Crystal & Space group & Case & Theory & Remark & Result & experiment \\
\hline
hcp Fe & P6$_{3}$/mmc, #194 & - & PBEsol & - & elastic Debye temperature 714.9 K & Fe (α, Im-3m): Debye temperature 467 K (bulk) \\
MoNi$_{5}$RuTa & Pmm2, #25 & - & SevenNet-0 (machine-learned potential) & - & formation energy -0.21 eV per atom & - \\
CuRuW & I4mm, #107 & - & AM05 & - & density of states within about 0.2 eV of the Fermi level 0.902 states/eV per atom; mean Fermi velocity 2.211 10⁵ m/s & - \\
C$_{6}$H$_{8}$N$_{2}$O$_{2}$ & P2$_{1}$/c, #14 & - & r2SCAN+D3(BJ) & - & volume 8.4 Å³ per atom & volume 8.64 Å³/atom (173 K, diffraction) \\
AsPdYb & P-62m, #189 & at 4 GPa & TASK & doubtful: the pseudopotential, basis or grid may have caused an error & density of states within about 0.2 eV of the Fermi level 0.453 states/eV per atom & - \\
Se$_{2}$Si & P-3m1, #164 & - & evGW0@r2SCAN & - & calculated band gap 1.29 eV & Se2Si (phase not stated): band gap 2.4 eV \\
ordered FrBr$_{0.2}$Cl$_{0.2}$I$_{0.6}$ & P1, #1 & Cm order with 42% unlike pairs & PBEsol & - & volume 53.4 Å³ per atom & - \\
BaCu$_{2}$P$_{2}$Sn & P-3m1, #164 & - & OFR2 & - & formation energy -0.39 eV per atom & - \\